Co3FeTi4 (space group Im-3m) was studied in PET-OMat-S (machine-learned potential), where its volume equals 13.1 Å³ per atom.
1T-HfS2 (space group P-3m1) was studied in rev-vdW-DF2, where its volume equals 21.5 Å³ per atom.
In the lab, SiO2 (P3221) shows a volume of 12.56 Å³/atom (298 K, diffraction). α-quartz SiO2 (space group P3221) was studied in rigid-ion Morse (force field), where its volume equals 12.7 Å³ per atom.
In the lab, HgS (F-43m) shows a volume of 25.05 Å³/atom (diffraction). beta-HgS (space group F-43m) was studied in PBEsol+D3, where its volume equals 24.7 Å³ per atom.
Within DFT-PBEsol, Nb2AsP (space group Pc) is found to have a volume of 16.3 Å³ per atom.
SnCdAs2 (space group R-3m) was studied in DFT-r2SCAN, where its volume equals 22.8 Å³ per atom.
Within MACE-MPA-0 (machine-learned potential), Cd4Hg4Te7Se (space group P3m1) is found to have a volume of 36.0 Å³ per atom.
Ni2CoMn (space group Pmmm) was studied in DFT-PBEsol (remark: not the ground state), where its volume equals 10.4 Å³ per atom.
Co2WZr3Si3 (space group Amm2) was studied in PW91, where its volume equals 15.6 Å³ per atom.
Nb6CN2 (space group P-31m) was studied in DFT-r2SCAN, where its volume equals 13.6 Å³ per atom.
Al5P4Sb (space group Imm2) was studied in PET-MAD-S 1.6 (machine-learned potential), where its volume equals 22.1 Å³ per atom.
Na2TaNbO6 (space group R3) was studied in r²SCAN+D3(BJ), where its volume equals 12.6 Å³ per atom.
Experiment gives Si (Fd-3m) a volume of 20.02 Å³/atom (298 K, diffraction). Within DFT-PBE, R8 Si (space group R-3) is found to have a volume of 18.3 Å³ per atom.
Within DFT-PBE, In5PAs4 (space group I-4m2) is found to have a volume of 29.0 Å³ per atom.
Fe2P-type Pt2Ge (space group P-62m) was studied in DFT-PBE, where its volume equals 15.8 Å³ per atom.
Ga4In3AlAs8 (space group P3m1) was studied in DFT-PBE, where its volume equals 25.8 Å³ per atom.
WAu3 (space group Fm-3m) was studied in RPBE, where its volume equals 17.8 Å³ per atom.
Y2Hf2O7 (space group C2/m) was studied in DFT-PBEsol, where its volume equals 16.0 Å³ per atom.
Within DFT-PBE, Hf5CN4 (space group I4/m) is found to have a volume of 11.8 Å³ per atom.
Na4MoWO8 (space group F-43m) was studied in optB88-vdW, where its volume equals 13.7 Å³ per atom.
GaZn3BN4 (space group Cc) was studied in DFT-PBEsol, where its volume equals 12.3 Å³ per atom.
Within MACE-MPA-0 (machine-learned potential), SnCa6GeO2 (space group Fm-3m) is found to have a volume of 22.5 Å³ per atom.
As measured, NbC (Fm-3m) has a volume of 11.16 Å³/atom (diffraction). Within DFT-PBEsol, NbC (space group Immm) is found to have a volume of 11.0 Å³ per atom.
As measured, GaP (F-43m) has a volume of 20.24 Å³/atom (diffraction). Within DFT (LDA), wurtzite GaP is found to have a volume of 19.6 Å³ per atom.
HfTiO4 (space group Pmc21) was studied in PET-OMAD-S (machine-learned potential), where its volume equals 18.3 Å³ per atom.
Within DFT-PBEsol, Pb8SeS3Te4 (space group R-3m) is found to have a volume of 29.7 Å³ per atom.
PbGe2Si3C6 (space group P31m) was studied in DFT-PBE, where its volume equals 12.3 Å³ per atom.
Within DFT-PBE, CdMgSe2 (space group P3m1) is found to have a volume of 28.4 Å³ per atom.
Within PET-OMAD-S (machine-learned potential), WGeSi (space group Cmmm) is found to have a volume of 14.1 Å³ per atom.
Al3ScO6 (space group P-3m1) was studied in rigid-ion Morse (force field), where its volume equals 9.5 Å³ per atom.
ReNbSi4 (space group C2/m) was studied in DFT-PBE, where its volume equals 13.9 Å³ per atom.
Within DFT-PBEsol, spinel Ga2MgO4 (space group Fd-3m) is found to have a volume of 10.5 Å³ per atom.